At the r2SCAN, from the elastic constants level, OsMgO4 (Cmmm) shows a longitudinal sound speed of a polycrystal of 6.31 km/s, a shear sound speed of a polycrystal of 3.48 km/s and a Debye temperature from the elastic constants of 511 K. At the r2SCAN meta-GGA level, a dilute Co impurity in Hf6C5N (C2/m) shows a heat of solution of Co of 3.09 eV, a heat of solution of Co at saturation of 3.26 eV and a change of volume by one atom of Co of 7.7 Å³. At the RPBE level, Sn2NaS3 (Immm) (remark: on (110)) shows a double layer's capacitance in RPBE of 9.4 μF/cm² and a potential of zero charge in RPBE of -0.69 V. According to DD-r2SCANH with spin-orbit coupling, chalcopyrite copper gallium sulfide has an excess of the least direct gap over the band gap by DD-r2SCANH of 0.00 eV. According to r2SCAN+rVV10, Ge4TeSe3 (P3m1) has an energy of formation of -0.18 eV per atom. According to r2SCAN meta-GGA, a (100)-oriented rock salt titanium nitride surface (Fm-3m) has an adsorption energy of CO by r2SCAN of -0.75 eV. According to r2SCAN meta-GGA, Ta3TiN4 (Pm-3m) has a bulk modulus of 342 GPa. At the r2SCAN meta-GGA level, Al6Mn6Lu (Imm2) shows a root-mean-square Fermi velocity of 2.03 10⁵ m/s. At the r2SCAN meta-GGA level, ZrTaN (P4/nmm) shows a net moment of 0.00 μB per atom. At the r2SCAN+rVV10 level, a (11-20)-oriented NbBaS3 surface (P6_3/mmc) shows a work function of 4.24 eV. As measured, BaTiO3 (R3m) has a bulk modulus of 124 GPa (rhombohedral perovskite, 175 K, high-pressure neutron powder diffraction). According to r2SCAN meta-GGA, rhombohedral barium titanate (R3m) has a bulk modulus of 115 GPa. According to r2SCAN+U, TiGdO3 (Pnma) has a shear modulus of 76 GPa and a Young's modulus of 200 GPa.